Simulation summary

Formula, Symmetry, System, Theory, Remark, Result, measured
L21 SnNi₂Mn, -, +2% uniaxial strain along [110], revPBE, -, magnetic moment 0.99 μB per atom, unstrained SnNi2Mn (Fm-3m): saturation moment per atom = 1.02 μB
Ta₁₀Ge₃Si₃, "Fmm2, orthorhombic", +1.6% uniaxial strain along [100], DFT (PBE), -, computed energy gap 0.00 eV, -
Ti₂BaCaO₆, "P4mm, tetragonal", -, DFT (r2SCAN), -, m_h* (harmonic average over directions) 1.411 m_e, -
cubic strontium titanium oxide, "Pm3̄m, cubic", "+2% biaxial strain in the (111) plane, other dimensions held", hybrid DFT (HSE06), -, computed smallest direct gap 3.346 eV, "unstrained SrTiO3 (cubic perovskite, Pm-3m): smallest direct gap = 3.75 eV (Γ-Γ)"
InGaAl2O6, R3, +1% uniaxial strain along [0001], PET-OMAD-S (machine-learned potential), -, atomic volume 9.9 A^3/atom, -
AlB₂P₂As, "P3m1, trigonal", +3% biaxial strain in the (10-10) plane, DFT (PBE), -, electronic density of states near the Fermi level (within about 0.2 eV) 0.262 states/eV per atom, -
titanium monoaluminide (TiAl), "Cmmm, orthorhombic", on the lattice of MoAl, rev-vdW-DF2, -, computed energy gap 0.00 eV, "unstrained TiAl (P4/mmm): band gap = 0 eV (metallic, no gap)"
MoW₃S₄Se₄, "Pm, monoclinic", -, GFN1-xTB (tight binding), -, m_h* (harmonic average over directions) 0.764 m_e, -
VHfSe₄, "P4/mmm, tetragonal", -, DFT-LDA, doubtful, electronic density of states near the Fermi level (within about 0.2 eV) 0.502 states/eV per atom; spin polarisation near the Fermi level 63.43 %, -
AgPtMo₂, "Pmm2, orthorhombic", +1% uniaxial strain along [001], EAM (force field), -, atomic volume 16.7 A^3/atom, -
germanium(II) sulfide (GeS), "R3m, rhombohedral", -1.5% biaxial strain in the (0001) plane, DFT-LDA, -, unit-cell edge length a 3.681 Å; lattice parameter c 9.518 Å; density 4.671 g/cm3; mean NN distance 2.522 Å; minimum first-shell distance around S 2.522 Å; maximum first-shell S–neighbour separation r_max 2.794 Å, "unstrained GeS (amorphous): density = 3.31 g/cm³ (red-brown form, specific gravity)"
MoTiHf₂C₄, "C2/m, monoclinic", "-1.5% uniaxial strain along [010], other dimensions held", DFT (r2SCAN), -, computed energy gap 0.00 eV, -
Zr2Rh, I4/mcm, -, DFT-LDA, -, electronic density of states near the Fermi level (within about 0.2 eV) 1.381 states/eV per atom, -
Hf₂SrBaO₆, "P4/mmm, tetragonal", "+1% uniaxial strain along [001], other dimensions held", DFT (PBE), -, elastic strain energy 1.271 meV/atom; uniaxial stress (tension positive) 3.089 GPa, -
Sn₂CaBaO₆, "P4/mmm, tetragonal", -1.6% biaxial strain in the (001) plane, DFT-LDA, doubtful, elastic strain energy 8.755 meV/atom, -
MnTiSr₂O₆, "Fm3̄m, cubic", +1.8% shear strain between [001] and [110], DFT-LDA, -, largest on-site spin moment 2.497 μ_B; elastic strain energy 1.371 meV/atom; shear component of the stress tensor 2.238 GPa, -
boron nitride (BN), "P6̄m2, hexagonal", started as WC type, r2SCAN+rVV10, -, C44 -319.9 GPa; energy difference ΔE with respect to the P6̄m2 phase 2726 meV/atom, -
Cs2O, Pnma, -, DFT (PBEsol), -, energy difference ΔE with respect to the R3̄m phase 66.57 meV/atom, -
Hg2Ge, Fm-3m, -, DFT-LDA, -, electronic density of states near the Fermi level (within about 0.2 eV) 0.352 states/eV per atom; average v_F 9.943 10⁵ m/s, -
HfTaC2, P4/mmm, -, PET-MAD-S 1.6 (machine-learned potential), -, atomic volume 11.7 A^3/atom, -
cupric chloride (CuCl₂), "P3̄m1, trigonal", -, MACE-MPA-0 (machine-learned potential), doubtful: it includes the strain energy of another functional's geometry, heat of formation -0.54 eV/atom, CuCl2 (C2/m): formation enthalpy = -220.1 kJ/mol (298 K)
GaInSe₂, "P6̄m2, hexagonal", -, DFT-LDA, doubtful: the gap is so narrow that the bands may be inverted, electron effective mass m* 0.06 m_e, -
Cu₂CsCl₃, "Cmcm, orthorhombic", -0.8% biaxial strain in the (001) plane, DFT (PBEsol), -, electron effective mass m* 0.39 m_e, -
1T-hafnium(IV) selenide, "P3̄m1, trigonal", -0.5% uniaxial strain along [11-20], GW (G₀W₀@PBE), -, computed smallest direct gap 2.077 eV, "unstrained HfSe2 (1T, P-3m1): smallest direct gap = 2.02 eV (reflectivity)"